Calculated properties

- α-aluminium: PBE+SOC DOS within ~0.2 eV of EF 0.381 states/eV per atom, average Fermi velocity 14.83 10⁵ m/s
- InGaBi2 (space group P3m1): DFT-PBEsol DOS within ~0.2 eV of EF 0.098 states/eV per atom
- Ti4MoC5 (titanium molybdenum carbide) (space group R-3m), uniaxial [0001] strain of +1.5%, laterally clamped: rev-vdW-DF2 DOS within ~0.2 eV of EF 0.247 states/eV per atom
- β-CoGa, +1% (110) biaxial strain: DFT-PBE DOS within ~0.2 eV of EF 0.640 states/eV per atom, average Fermi velocity 2.650 10⁵ m/s, total energy per atom referenced to zero strain 2.142 meV per atom, average in-plane stress (σxx + σyy)/2 (tensile > 0) 3.006 GPa
- WReSe2Te2 (space group P3m1): LDA+SOC DOS within ~0.2 eV of EF 0.502 states/eV per atom
- Co3Pd2Ni3 (space group Pm), +2% biaxial strain in the (001) plane: DFT-PBE DOS within ~0.2 eV of EF 1.319 states/eV per atom, spin polarisation of the electronic states near the Fermi level -76.48 %, maximum local spin moment 1.874 μB, total energy per atom referenced to zero strain 9.472 meV per atom, average in-plane stress (σxx + σyy)/2 (tensile > 0) 6.026 GPa
- MnPtNi2 intermetallic (space group Pmm2): PW91 DOS within ~0.2 eV of EF 0.989 states/eV per atom, spin polarisation of the electronic states near the Fermi level 4.93 %, maximum local spin moment 3.379 μB
- IrSn4 intermetallic (space group Ccce), (001)-plane biaxial strain: +1.5%, cell clamped out of plane: DFT-PBE DOS within ~0.2 eV of EF 0.389 states/eV per atom
- RhAgCu (space group P3m1): DFT-r2SCAN DOS within ~0.2 eV of EF 0.809 states/eV per atom
- HfNbGe2Si2 (space group C2): rSCAN DOS within ~0.2 eV of EF 0.270 states/eV per atom
- Rh2Cu intermetallic (space group I4/mcm): DFT-PBE DOS within ~0.2 eV of EF 1.382 states/eV per atom, spin polarisation of the electronic states near the Fermi level -12.90 %, maximum local spin moment 0.831 μB
- Cs2AgGaCl6 (cesium silver gallium chloride) (space group P4/mmm), 2 GPa: DFT-PBEsol DOS within ~0.2 eV of EF 0.106 states/eV per atom
- CdSnSe2Te (space group R3m), in the PbSnSe2Te lattice: vdW-DF-cx DOS within ~0.2 eV of EF 0.506 states/eV per atom
- RuNi (space group P4/mmm), +1.5% shear strain between [001] and [100]: DFT (LDA) DOS within ~0.2 eV of EF 1.356 states/eV per atom, average Fermi velocity 3.761 10⁵ m/s, total energy per atom referenced to zero strain 1.695 meV per atom, τ 3.140 GPa
- CrNbTe4 (chromium niobium telluride) (space group Cmmm): DFT-r2SCAN DOS within ~0.2 eV of EF 0.432 states/eV per atom, spin polarisation of the electronic states near the Fermi level 42.24 %, maximum local spin moment 3.019 μB
- alpha-elemental tin (space group Fd-3m): DFT (LDA) DOS within ~0.2 eV of EF 0.029 states/eV per atom, Hill shear modulus 27.63 GPa, Hill-averaged Young's modulus 68.96 GPa, elastic constant C11 72.09 GPa, elastic constant C12 32.34 GPa, elastic constant C44 34.46 GPa; vs observed: C11 = 69 GPa (gray tin, 300 K), C12 = 29.3 GPa (gray tin), C44 = 36.2 GPa (semiconducting form); Sn (I41/amd): shear modulus = 19 GPa (single crystal), Young's modulus = 53.94 GPa (polycrystal, 298 K)
- MoAg intermetallic (space group Cmmm), (010)-plane biaxial strain: +2.4%, cell clamped out of plane: PW91 (remark: doubtful: it relaxed to a cell whose proportions differ from the given one's by over 8%) DOS within ~0.2 eV of EF 0.759 states/eV per atom, average Fermi velocity 5.039 10⁵ m/s, total energy per atom referenced to zero strain 18.72 meV per atom, average in-plane stress (σxx + σyy)/2 (tensile > 0) 7.204 GPa
- Co3Ni4Cu3 (space group P3m1), -3% biaxial strain in the (0001) plane, other dimensions held: DFT-r2SCAN DOS within ~0.2 eV of EF 0.698 states/eV per atom, spin polarisation of the electronic states near the Fermi level -57.74 %, maximum local spin moment 1.972 μB
- fcc copper: DFT-PBEsol DOS within ~0.2 eV of EF 0.296 states/eV per atom, average Fermi velocity 10.99 10⁵ m/s, Hill shear modulus 58.83 GPa, Hill-averaged Young's modulus 157.8 GPa, elastic constant C11 205.6 GPa, elastic constant C12 145.6 GPa; vs observed: shear modulus = 46 GPa (99.90% pure), Young's modulus = 120 GPa (hard drawn), C11 = 168.4 GPa (single crystal, 300 K), C12 = 121 GPa (fcc, single crystal)
- AgInBi (space group Imm2), +1% uniaxial strain along [010]: r²SCAN+rVV10 DOS within ~0.2 eV of EF 0.404 states/eV per atom, average Fermi velocity 10.10 10⁵ m/s
- RuPd2NiGe2 (ruthenium palladium nickel germanide) (space group P-4m2): DFT-PBE DOS within ~0.2 eV of EF 0.788 states/eV per atom
- Li (space group Fm-3m): DFT-PBE DOS within ~0.2 eV of EF 0.496 states/eV per atom, average Fermi velocity 7.975 10⁵ m/s, Hill shear modulus 5.62 GPa, Hill-averaged Young's modulus 14.86 GPa, elastic constant C11 16.39 GPa, elastic constant C12 12.70 GPa; vs observed: Li (Im-3m): shear modulus = 4.4 GPa (Voigt-Reuss-Hill average of measured elastic constants); Li (bcc, Im-3m): Young's modulus = 11.7 GPa
- TiTaC2 (space group R-3m), on the lattice of VTaC2: DFT-PBEsol DOS within ~0.2 eV of EF 0.274 states/eV per atom, average Fermi velocity 6.986 10⁵ m/s
- Ba2BiNbO6 (space group P4/mmm), at 3 GPa: LAK DOS within ~0.2 eV of EF 0.122 states/eV per atom